| crystal | space group | method | remark | result | expt. |
|---|---|---|---|---|---|
| Be2C2Si(0001) surface | P6_3mc | r2SCAN meta-GGA | may be polar | surface formation energy 2.65 J m-2 | - |
| copper antimony diselenide | Pm | r²SCAN+rVV10 | - | mean atomic volume 24.7 Å³/atom | - |
| LiMnO2 | I41/a | r²SCAN+U | - | mean atomic volume 9.2 Å³/atom | LiMnO2 (Pmmn): volume = 9.23 Å³/atom (diffraction) |
| YIr2Pt5Al4 | I4/mmm | r2SCAN meta-GGA | - | calculated density 14.33 g/cm3; cohesive energy of the solid 6.20 eV atom⁻¹; total DOS at the Fermi energy 0.154 per eV per atom | - |